When CuAl0.5Ga0.5O2 (alloy, R-3m) is measured, the band gap is 2.84 eV (optical absorption). r2SCAN predicts that GaAlCu2O4 (R-3m) has a computed bandgap of 1.7 eV.
PET-OMAD-S (machine-learned potential) predicts that Sn4HgSe2Te3 (R3m) has a formation energy of -0.3 eV/atom.
PET-MAD-S 1.6 (machine-learned potential) gives Pd7Ta (Fm-3m) a formation energy of -0.3 eV/atom.
WC predicts that Co2TaB4 (Immm) (remark: doubtful: it includes the strain energy of another functional's geometry) has a formation energy of -0.6 eV/atom.
r2SCAN gives Au2Rb2Cs2PAs (Pm) a formation energy of -0.6 eV/atom.
HSE12s+SOC predicts that NiIrSr (Imma) (uniaxial strain ∥ [100]: -1.6%) has a D(E) averaged from about 0.2 eV below to about 0.2 eV above E_F of 0.457 states/eV per atom.
Experimentally, unstrained ZnSiP2 (I-42d) has a hole mass of 0.4 m_e (300 K, Hall effect). mBJ gives chalcopyrite-type ZnSiP2 (+0.8% biaxial strain parallel to (001)) a hole conductivity effective mass (directional harmonic mean) of 0.377 m0.
PBEsol gives ZnCdPbSe3 (P3m1) a computed bandgap of 0.9 eV.